First-principles data

When the intermetallic Hf3PtCu2Zn3(10-10) surface (P-62m) (17.7 Å thin film) is calculated with DFT (PBEsol), the density of states within about 0.2 eV of the Fermi level is 0.868 states/eV per atom.

We ran DFT (PBEsol) on the (101) surface of Ti3WCo2 (P4/mmm) (11.5 Å film) and found that its surface energy is 2.88 J/m².

We ran r²SCAN+SOC on intermetallic CaRhAl11 (P-1) and found that its density of states within about 0.4 eV of the Fermi level is 0.347 states/eV per atom.

When Si substituting for Ga (site 1 of 3) in Sr2Ir3PtGa4 (P-4m2) (1 in 16) is calculated with HSE06 hybrid DFT, the density of states within about 0.4 eV of the Fermi level is 0.299 states/eV per atom.

When SrCd2As2 (P-3m1) is calculated with HSE06 hybrid DFT, the volume is 25.9 Å³ per atom.

When the intermetallic Mg6Sn5Bi(001) surface (Immm) (21.7 Å thin film) is calculated with PET-OMat-S (machine-learned potential), the surface energy is 0.43 J/m².

When the Pb_Pt defect (next to 3 Al and 5 Ru) in intermetallic Ru3Pt4NiAl4 (Cm) (substitution level 1/12) is calculated with HSEsol, the density of states within about 0.4 eV of the Fermi level is 0.474 states/eV per atom.

When the (11-20) facet of BaVRuO6 (barium vanadium ruthenium oxide) (P312) (5.1 Å thin film) is calculated with HSE06 hybrid DFT (remark: not the ground state), the ionization potential is 6.84 eV.

We ran r2SCAN meta-GGA on the Rh_Ti defect (11-fold site) in omega-titanium (substitution level 1/36) and found that its density of states within about 0.4 eV of the Fermi level is 1.073 states/eV per atom.

When the indium dibromide(001) surface (Pnna) (5.2 Å thin film) is calculated with DFT (PBEsol), the surface energy is 0.04 J/m².

We ran MS0 on a neutral Ca vacancy in CaMoSiO5 (C2/c) (32-atom cell) and found that its largest spin moment on one atom is 1.439 μB.

When the Cs_K defect in KAs2 (potassium arsenide) (C2/m) (substitution level 1/12) is calculated with r2SCAN meta-GGA, the substitution energy is 0.06 eV.

When the Zr6GeSb2(10-10) surface (P-62m) (13.0 Å thin film) is calculated with r²SCAN+SOC, the work function is 3.74 eV.

We ran HISS+SOC on the ordered Hg0.75Zn0.25S(010) surface (Cm) (4.0 Å thin film) and found that its ionization potential is 6.54 eV.

We ran r²SCAN+rVV10 on the neutral Mg_i defect in Mg6NiO8 (magnesium nickel oxide) (Fm-3m) (simulation box of 30 atoms) and found that its net spin moment of the cell is 2 μB and its largest spin moment on one atom is 0.908 μB.

We ran DFT (PBEsol) on the (100) surface of Fr2WOCl5 (I4mm) (7.1 Å film) and found that its work function is 4.27 eV.

When La2Fe2CoPtB4 (C222) is calculated with SevenNet-l3i5 (machine-learned potential), the volume is 14.6 Å³ per atom.

We ran r2SCAN meta-GGA on the intermetallic CaFeSn3(100) surface (I4mm) (9.4 Å thin film) and found that its density of states within about 0.2 eV of the Fermi level is 0.605 states/eV per atom and its spin polarisation near the Fermi level is -26.32 %.

We ran DFT (PBEsol) on the Sn_Pd defect in pyrite-type palladium pernitride (substitution level 1/16) and found that its theoretical gap between filled and empty levels is 0.000 eV.

When the intermetallic RuIrCu(100) surface (P4/nmm) (10.7 Å thin film) is calculated with MACE-MPA-0 (machine-learned potential), the surface energy is 2.49 J/m².

When the Nb_W defect (site 2 of 4) in intermetallic W4Ni3 (P1) (substitution level 1/16) is calculated with r2SCAN meta-GGA, the density of states within about 0.4 eV of the Fermi level is 0.884 states/eV per atom.

We ran HSE03 on the Cu_Mn defect in Rb2MnSe2 (rubidium manganese selenide) (Ibam) (substitution level 1/6) (remark: not the ground state) and found that its theoretical widest gap near the Fermi level is 1.885 eV, its theoretical gap between filled and empty levels is 0.445 eV, its net spin moment of the cell is 24 μB and its largest spin moment on one atom is 4.456 μB.

When MgZr3Ir2NiAl2 (Amm2) is calculated with TM (remark: doubtful: it includes the strain energy of another functional's geometry), the energy of formation is -0.66 eV per atom.

When intermetallic TiFeCoIn (F-43m) is calculated with SevenNet-0 (machine-learned potential), the volume is 14.0 Å³ per atom.

We ran DFT (PBEsol) on the neutral V_O defect (next to 3 Li and 3 Ta) in lithium orthotantalate (I-43m) (simulation box of 32 atoms) and found that its theoretical widest gap near the Fermi level is 2.254 eV and its theoretical gap between filled and empty levels is 1.590 eV. Experiment gives undoped Li3TaO4 (alloy, Fm-3m) a band gap of 4.65 eV.

When the Nb_Ti defect in BaTiS4 (barium titanium sulfide) (C2/c) (substitution level 1/8) is calculated with MACE-MPA-0 (machine-learned potential), the substitution energy is 0.71 eV.

We ran optB88-vdW on the Cd_Sc defect in MgY2ScC (magnesium yttrium scandium carbide) (P4/mmm) (substitution level 1/6) and found that its density of states within about 0.4 eV of the Fermi level is 0.840 states/eV per atom.

When Fe3Co6Ni4Pd2 (Cm) is calculated with r2SCAN meta-GGA (remark: doubtful: it includes the strain energy of another functional's geometry), the energy of mixing from FeCo2Ni2 and FeCo2Pd2 in the R3m structure is 16.04 meV/atom.

When a 2D form of V2S (vanadium sulfide) (P4/nmm) (1 monolayer) is calculated with HSE06+D3(BJ), the work function is 4.23 eV.

We ran r2SCAN meta-GGA on TaRh4 (I4/mmm) and found that its bulk modulus is 262 GPa.

When the (100) surface of LaPtInGa2 (P4/nmm) (4.4 Å film) is calculated with r²SCAN+D3(BJ), the work function is 3.77 eV.

We ran r²SCAN+SOC on the Lu_Ca defect in CaCdPH (P6_3mc) (substitution level 1/8) (remark: doubtful) and found that its substitution energy is 1.05 eV.